Simulation summary

Task: estimate the DFT-PBE result for TlTaS3 (Pnma).
Answer: unit-cell parameter a 9.470 Å and length of lattice vector c 14.701 Å
As measured, TlTaS3 (Pnma) has a = 9.228, b = 3.503, c = 14.209 Å (diffraction, on the paper's own axes).

Q: What does HSEsol give for γ-cesium lead iodide (Pnma)?
A: The unit-cell parameter a is 8.945 Å, the length of lattice vector b is 12.374 Å and the length of lattice vector c is 8.426 Å.
Measurements on it find a = 10.45, b = 4.796, c = 17.76 Å (295 K, diffraction, on the paper's own axes).

Task: estimate the DFT (r2SCAN) result for NaCl-type lanthanum monoselenide.
Answer: unit-cell parameter a 6.105 Å
Experimentally, LaSe (Fm-3m) has a = 6.06 Å (rock-salt).

Q: What does AM05 give for K3SbS4 (Cmc21)?
A: The unit-cell parameter a is 10.788 Å, the length of lattice vector b is 11.481 Å and the length of lattice vector c is 7.760 Å.
Experiment gives it a = 10.712, b = 11.289, c = 7.705 Å (diffraction, on the paper's own axes).